Computed values

When WS2 (space group P63/mmc) is calculated with HSE06@PBE, the calculated E_gap is 1.3 eV. When it is measured, the band gap is 1.4 eV (2H, bulk, indirect).

We ran DFT (PBE) on TlO4Cl (space group F-43m) (+1.5% (110) biaxial strain) and found that its calculated E_gap is 4.5 eV.

We ran r2SCAN meta-GGA on Hf3Co3Ge2Si (space group P-62m) and found that its calculated E_gap is 0.0 eV.

When Ba2ZrTiO6 (space group P4/mmm) is calculated with r2SCAN meta-GGA, the calculated E_gap is 2.2 eV. When Ba2ZrTiO6 (alloy, Pm-3m) is measured, the band gap is 3.3 eV (diffuse reflectance).

When CdTe (+1.6% strain applied along the [001] axis) is calculated with DFT (PBE), the calculated E_gap is 0.6 eV. In the lab, unstrained CdTe (sphalerite, F-43m) shows a band gap of 1.5 eV (at Γ).

We ran LDA (VWN) on Al2CS (space group P3m1) (-2.4% (11-20) biaxial strain) and found that its calculated E_gap is 1.4 eV.

When In3Ga3N4As2 (space group Cm) is calculated with DFT (PBE), the calculated E_gap is 0.0 eV.

We ran HSE06@PBE on As2Sb2S3Te3 (space group Cm) (remark: doubtful: the step to a band edge, which was taken from another method's bands, may not hold here) and found that its calculated E_gap is 0.3 eV.

We ran DFT (PBEsol) on ScPb2TaO6 (space group Pmm2) (-2% (001) biaxial strain) and found that its calculated E_gap is 2.6 eV.

We ran vdW-DF2 on Hg3In2S6 (space group P3m1) and found that its calculated E_gap is 0.0 eV.

We ran DFT (PBE) on MoVSSe3 (space group P3m1) and found that its calculated E_gap is 0.0 eV.

We ran HSE06@PBE on Hf3SiO8 (space group P2/m) (P = 8 GPa) and found that its calculated E_gap is 5.0 eV.